- V₂CN [P-6m2]: PET-OMat-S (machine-learned potential) GH 86.24 GPa, Young's modulus E in the Hill approximation 231.7 GPa, Hill-averaged Poisson ratio 0.343, longitudinal acoustic velocity (polycrystalline average) 8.421 km/s, polycrystalline transverse sound velocity 4.114 km/s, Debye characteristic temperature from elastic data 629.9 K
- AgH₃NI [P2₁/m]: DFT-LDA computed bandgap energy 1.82 eV
- Ca2MgH6 [P-3m1]: PET-OMAD-S (machine-learned potential) mean atomic volume 10.1 Å³/atom
- TiCuSi₂ [P4/nmm]: HSE06 hybrid DFT lowest Γ-point phonon frequency excluding acoustic modes (imaginary reported as negative) 146.1 cm-1
- InSbTeSSe [Pm]: sX-LDA (remark: doubtful: the cell and its end members may not have kept one structure) ΔE_mix vs. P21/m InSbS₂Se and P21/m InSbTe₂Se 59.46 meV per atom
- MgCdZnO₃ [R3m]: r2SCAN+rVV10 hole eff. mass (directional harmonic avg.) 0.808 m₀
- TiPdNiSn [F-43m]: DFT (PBEsol) (remark: without LO-TO splitting) highest Γ-point phonon frequency 194 cm-1
- Sb₄S₅ [P2₁]: MACE-MPA-0+D3(BJ) (machine-learned potential) (remark: doubtful: it relaxed to a cell whose proportions differ from the given one's by over 8%; without LO-TO splitting) highest Γ-point phonon frequency 334 cm-1
- HfGa₂ [Cmcm]: HSE06 hybrid DFT (remark: without LO-TO splitting) highest Γ-point phonon frequency 228 cm-1
- Cd2HgMgS4 [Pmm2]: DFT-LDA enthalpy of formation -0.79 eV atom⁻¹
- Ni₅Pt₃Al₂ [Pm]: r2SCAN+rVV10 mean atomic volume 12.4 Å³/atom
- TaNbW₂BC [P1]: r2SCAN meta-GGA mean atomic volume 13.4 Å³/atom
- WRu₂Cu [Fm-3m]: HSE06 hybrid DFT density of states within about 0.2 eV of the Fermi energy 0.751 states/eV per atom, Fermi-surface average of vF 3.964 10⁵ m/s
- K₂HfCl₂Br₄ [C2/m]: SevenNet-l3i5 (machine-learned potential) enthalpy of formation -1.81 eV atom⁻¹
- La₃FeSb [P4mm]: r2SCAN meta-GGA mean atomic volume 28.8 Å³/atom
- Cu₂InGaS₄ [I-4]: r2SCAN0 computed bandgap energy 3.62 eV
- HfTe₂ [P6₃mc]: r2SCAN+D3(BJ) lattice parameter along the a axis 3.973 Å, c lattice constant 13.75 Å, density 7.660 g/cm^3, average nearest-neighbor distance ⟨dNN⟩ 2.881 Å, d_min(Hf–first shell) 2.879 Å, maximum distance from Hf to its first-shell neighbors 2.885 Å
- Ca₂GeSiN₄ [I-4]: AFQMC atomization energy per atom 5.068 eV atom⁻¹
- Hg4SSe2Te [R3m]: Stillinger-Weber (force field) elastic stiffness coefficient c44 16.55 GPa, Hill-averaged Poisson ratio 0.348, longitudinal acoustic velocity (polycrystalline average) 3.014 km/s, polycrystalline transverse sound velocity 1.456 km/s, Debye characteristic temperature from elastic data 159.4 K
- Kr [Pm-3n], at 6 GPa: r2SCAN+D3(BJ) lowest Γ-point phonon frequency excluding acoustic modes (imaginary reported as negative) 44.21 cm-1
- 1T-NbTe₂ [P-3m1]: vdW-DF3-opt1 mean atomic volume 26.3 Å³/atom [measured: NbTe2 (C2/m): volume 26.20 Å³/atom (diffraction)]
- Na2YAgIBr5 [P1]: HSE06 hybrid DFT Debye characteristic temperature from elastic data 114.9 K
- KCaBr₃ [Cmcm], -1.5% biaxial strain in the (001) plane: PET-OMat-S (machine-learned potential) mean atomic volume 33.1 Å³/atom
- Sn₃SeTe₂ [P-3m1]: r2SCAN meta-GGA elastic stiffness coefficient c44 47.08 GPa, Hill-averaged Poisson ratio 0.234, longitudinal acoustic velocity (polycrystalline average) 3.738 km/s, polycrystalline transverse sound velocity 2.201 km/s, Debye characteristic temperature from elastic data 232.5 K